SnS2 (#72) | HSE06+D3 | formation energy: -0.35 eV per atom; vs experiment: SnS2 (P-3m1): formation enthalpy = -150 kJ/mol (298 K, thermochemical tables)
Tm2CdGe2 (P4/mbm) | DFT-r2SCAN | formation energy: -0.78 eV per atom
SbSeI (#62) | HSE06+D3 | formation energy: -0.35 eV per atom; vs experiment: formation enthalpy = -77.31 kJ/mol (powder, 298 K, electromotive force)
Ca7Tl2AlO2 (#65) | vdW-DF-cx | formation energy: -1.27 eV per atom